Experiment gives ZrAg (P4/nmm) at ambient pressure a volume of 19.85 Å³/atom (diffraction).
Task: estimate the MEAM (force field) result for B11 ZrAg (P = 12 GPa).
Answer: volume 18.2 Å³ per atom